Calculated properties

MnP-type PdGe, (110)-oriented surface, film thickness 9.1 Å by PBEsol => E_surf 1.41 J/m^2
trigonal Ca2H3Br (P-3m1), (10-10)-oriented surface, film thickness 10.0 Å by PBEsol => IP 3.07 eV
tetragonal LaIrAl3 (I4mm), gadolinium dopant on a lanthanum site (Gd(La)), substituted fraction x = 1/5 by HSE06 (remark: doubtful: it includes the strain energy of another functional's geometry) => substitution energy E_sub 0.24 eV
orthorhombic Y2Sc4InN7 (Imm2), neutral vacancy on the scandium sublattice (V(Sc)) (site 2 of 4), 28-atom supercell, referenced to the pure elements by r²SCAN => defect formation enthalpy ΔHf 10.02 eV
CuSeO4 (C2/c) by DD-r²SCANH => computed largest eigenvalue gap in the neighborhood of the Fermi level 5.391 eV, computed occupied-unoccupied gap 5.391 eV, maximum spin magnetic moment on a single atom 0.806 Bohr magnetons; vs measured: CuSeO4 (Pnma): ordered moment 0.9 μB (for Cu, give or take 0.1, at 7.2 K, by neutron diffraction, on a powder)
RuCuAl4 (P4/mmm), neutral Cu vacancy, 24-atom cell, from the pure elements by optB86b-vdW (remark: doubtful: it includes the strain energy of another functional's geometry) => defect formation enthalpy ΔHf 0.97 eV
LiScTi2O6 (Pmc21), Mg substituting for Li, 1 in 4 by PET-OMat-S (machine-learned potential) => substitution energy E_sub -0.41 eV
rhombohedral RbCl (R3m), sulfur dopant on a chlorine site (S(Cl)) (site 2 of 2), x_S = 25% by LAK (remark: doubtful: differences from other cells or methods may come from unequal k-meshes, smearings or other settings) => maximum spin magnetic moment on a single atom 0.601 Bohr magnetons
trigonal NaLiReI6 (P312) by PBEsol (remark: not the ground state) => maximum spin magnetic moment on a single atom 2.512 Bohr magnetons
Mn3ZnF8 (C222), neutral F vacancy (site 1 of 3), 36-atom cell, from the pure elements by HSE06 (remark: not the ground state) => defect formation enthalpy ΔHf 5.64 eV
tetragonal Ir2Rh9Co (P4/mmm), neutral boron interstitial (B(i)), 48-atom supercell, referenced to the pure elements by PBEsol (remark: not the ground state) => defect formation enthalpy ΔHf -0.13 eV
monoclinic LiMnF4 (P21/c), (010)-oriented surface, film thickness 11.6 Å by LDA+U => IP 7.94 eV